Computed values

| Formula | Symmetry | Case | Functional | Calculated electronic band gap [eV] | measured |
|---|---|---|---|---|---|
| tetragonal K5AuI4 (potassium gold iodide) | No. 139 | (110) surface, 13.9 Å film | HSE06 | 3.68 | - |
| orthorhombic intermetallic Ca2Ni | No. 62 | - | HSE06 | 0.00 | - |
| monoclinic CaMnF6 (calcium manganese fluoride) | No. 12 | (010) surface, 8.6 Å film | HSEsol | 3.53 | - |
| Mg2Eu | - | (10-10) film, about 11 Å thick, with Y for the outermost Eu | HSE06 | 0.00 | - |
| Fe2Pt3 | Fdd2 | (100) surface, 9.2 Å film | HSE06 | 0.00 | - |
| tetragonal Ti6CN2 | No. 136 | (001) surface, 9.1 Å film | mBEEF | 0.00 | - |
| rhombohedral intermetallic NbMo6 | No. 148 | - | HSE12s | 0.00 | - |
| monoclinic PbO2 (lead oxide) | No. 12 | (001) surface, 8.4 Å film | PBEsol | 0.32 | bulk PbO2 (β, P42/mnm): optical gap 1.7 eV |
| ZrSnS3Se | Pmn21 | sheet, 3 layers | HISS+SOC | 1.00 | - |
| hexagonal Mg3Y3CuSi2 (magnesium yttrium copper silicide) | No. 189 | (10-10) surface, 6.2 Å film | HSE06 | 0.00 | - |
| Cd4ZnS4Se | Imm2 | - | HSE03+SOC | 1.73 | - |
| tetragonal intermetallic Ti6Ru4CuRh | No. 139 | - | r²SCAN | 0.00 | - |
| monoclinic GaSe (gallium selenide) | No. 12 | two-dimensional (2D) nanosheet, 1 layer | LDA | 1.77 | GaSe (monolayer, P-6m2): band gap 3.5 eV (monolayer, film, scanning tunnelling spectroscopy) |
| intermetallic YAg2In | - | (110) thin film, about 10 Å thick | HSE06 | 0.00 | - |
| orthorhombic intermetallic Ta6Mo5Co | No. 71 | - | HISS | 0.00 | - |
| monoclinic Ti2CSn | No. 12 | - | HSE06 | 0.00 | - |
| monoclinic SnWMoSe6 (tin tungsten molybdenum selenide) | No. 8 | - | HSE06+D3(BJ) | 0.47 | - |
| L12 Pt3Sn | No. 221 | (311) surface, 6.0 Å film | r²SCAN | 0.00 | - |
| K2SrCd2O4 | C2/m | (010) surface, 5.6 Å film | r²SCAN+D3(BJ)-ATM | 1.86 | - |
| trigonal Ti2C (titanium carbide) | No. 164 | - | sX-LDA | 0.00 | - |
| WNi2 | Immm | (110) surface, 4.2 Å film | HISS | 0.00 | - |
| antiperovskite Sr3SnO | Pm-3m | - | HSE06 | 0.23 | - |
| CaAl2Se2Te2 | Cccm | - | HSE06 | 2.82 | - |
| Ru4Ni | Immm | (001) surface, 6.5 Å film | vdW-DF-cx | 0.00 | - |